HSE06 predicts that double perovskite Ba2ScTaO6 has a ρ_calc of 7.131 g cm⁻³, an average nearest-neighbor distance of 2.189 Å, a unit-cell edge length a of 8.221 Å and a mean Sc-site bond distance (CN = 6) of 2.117 Å. Experimentally, it has a = 8.231 Å (X-ray powder diffraction). HSE06 gives MnP-type PdSi [Pnma] (-2.4% biaxial strain in the (100) plane) a lowest q = 0 optical phonon frequency ν_opt (minus sign if imaginary) of 96.73 cm-1. r2SCAN+D3(BJ) predicts that ordered Cs0.5Rb0.5BrF [I4mm] has a formation energy per atom of -2.1 eV per atom. LDA predicts that ordered Zn2Sn0.5Si0.5O4 [I-4] (remark: doubtful: it includes the strain energy of another functional's geometry) has an alloy formation enthalpy from the I-42d parent compounds Zn2SiO4 and Zn2SnO4 of 29.95 meV/atom.